First-principles data

With MACE-MPA-0 (machine-learned potential), we obtain for coesite (SiO<sub>2</sub>) (-4.5% isotropic strain within the (001) plane) a strain energy E<sub>s</sub> of 33.91 meV/atom and an average in-plane stress (tensile positive) of -10.77 GPa. With PET-OMat-S (machine-learned potential), we obtain for Ru<sub>2</sub>RhNi (space group P3m1) a cell volume per atom of 13 Å3/atom. Calculations on GeC (space group P6<sub>3</sub>/mmc) (pressurized to 2 GPa) with r2SCAN+D3(BJ) yield a cell volume per atom of 15 Å3/atom. Calculations on Al2PAs (space group R3m) with PBE+D4 yield a formation energy from the elements of -0.5 eV per atom. With PBE, we obtain for RbCdF<sub>3</sub> (space group Pm-3m) (-0.75% isotropic strain within the (110) plane) a calculated energy gap of 3.1 eV. Calculations on ordered Sn<sub>0.25</sub>Si<sub>0.75</sub>O<sub>2</sub> (space group P2/m) with PBE (remark: doubtful) yield a calculated minimum direct band gap of 2.717 eV. Calculations on MnFeGaAs (space group P2<sub>1</sub>) (+2.25% biaxial (010) strain at constant perpendicular cell length) with PBEsol yield a mean nearest-neighbour distance of 2.376 Å, a distance from arsenic to the closest atom in its first coordination shell of 2.347 Å and a longest As–X distance (X = first-shell neighbor) of 3.051 Å. With rSCAN, we obtain for AlB2-type YB<sub>2</sub> (space group P6/mmm) a density of states within about 0.2 eV of the Fermi energy of 0.284 states/eV per atom and a ⟨v<sub>F</sub>⟩ of 6.573 10⁵ m/s. Calculations on TiNbCo<sub>4</sub> (space group Pmma) with PBE yield a magnetic moment of 0.1 μB/atom. Calculations on ordered ZnS<sub>0.5</sub>Se<sub>0.5</sub> (space group P3m1) with LDA yield a lowest ω<sub>opt</sub>(Γ) (< 0 if imaginary) of 34.65 cm-1. With PBEsol, we obtain for V3PtZn8 (space group P4/mmm) (remark: not the ground state; doubtful: it includes the strain energy of another functional's geometry) a formation energy from the elements of -0.1 eV per atom. Calculations on ScIn<sub>2</sub>AlO<sub>6</sub> (space group Cm) (uniaxial [100] strain of +0.5%) with PBE yield a cell volume per atom of 13 Å3/atom. With PBE+D3(BJ), we obtain for ordered WS<sub>0.75</sub>Se<sub>1.25</sub> (space group P3m1) (P3m1 ordering, 25% unlike pairs) a volumetric mass density of 8.978 g/cc, a mean nearest-neighbour distance of 2.483 Å, a lattice constant a of 3.231 Å and a unit-cell edge length c of 25.09 Å. Calculations on ordered GaSe<sub>0.875</sub>S<sub>0.125</sub> (space group P3m1) (pressurized to 1 GPa) with PET-OMAD-S+D3(BJ) (machine-learned potential) yield a cell volume per atom of 22 Å3/atom. With RPBE, we obtain for Ga<sub>2</sub>BSb<sub>3</sub> (space group P3m1) (pressurized to 1.5 GPa) a calculated energy gap of 0.0 eV. Calculations on Pt<sub>8</sub>In<sub>2</sub>Te (space group P4/mmm) (-3% isotropic strain within the (001) plane) with MACE-MPA-0 (machine-learned potential) yield a strain energy E<sub>s</sub> of 16.87 meV/atom and an average in-plane stress (tensile positive) of -5.597 GPa. Calculations on La<sub>2</sub>ScV (space group Pmm2) with PBEsol (remark: doubtful) yield a formation energy from the elements of 0.5 eV per atom. Calculations on periclase (MgO) with PBE yield a calculated energy gap of 4.5 eV. As measured, MgO (Fm-3m) has a band gap of 7.7 eV (rock salt). Calculations on ordered Hf<sub>0.5</sub>Ti<sub>0.5</sub>Si<sub>0.75</sub>Ge<sub>0.25</sub> (space group Pm) with SevenNet-l3i5 (machine-learned potential) yield a formation energy from the elements of -0.7 eV per atom. Calculations on TaRuCN (space group P3m1) with WC (remark: doubtful: it includes the strain energy of another functional's geometry) yield a formation energy from the elements of -0.3 eV per atom. With revTPSS, we obtain for MnGeO<sub>3</sub> ilmenite (uniaxial [0001] strain of -2.4%) a maximum site-projected spin moment of 0.979 μ_B. Measurements on unstrained MnGeO3 (R-3) find an ordered moment of 4.6 μB (for Mn, 4.2 K, time-of-flight neutron powder diffraction). Calculations on LaBi2FeO6 (space group R3) with HSE06 yield a calculated energy gap of 3.1 eV. Calculations on Cs<sub>2</sub>LiBiCl<sub>6</sub> (space group Fm-3m) (pressurized to 4 GPa) with PET-OMAD-S (machine-learned potential) yield a cell volume per atom of 25 Å3/atom. Calculations on LaYO<sub>3</sub> (space group P3m1) (-1.5% isotropic strain within the (10-10) plane) with PBE yield a cell volume per atom of 15 Å3/atom.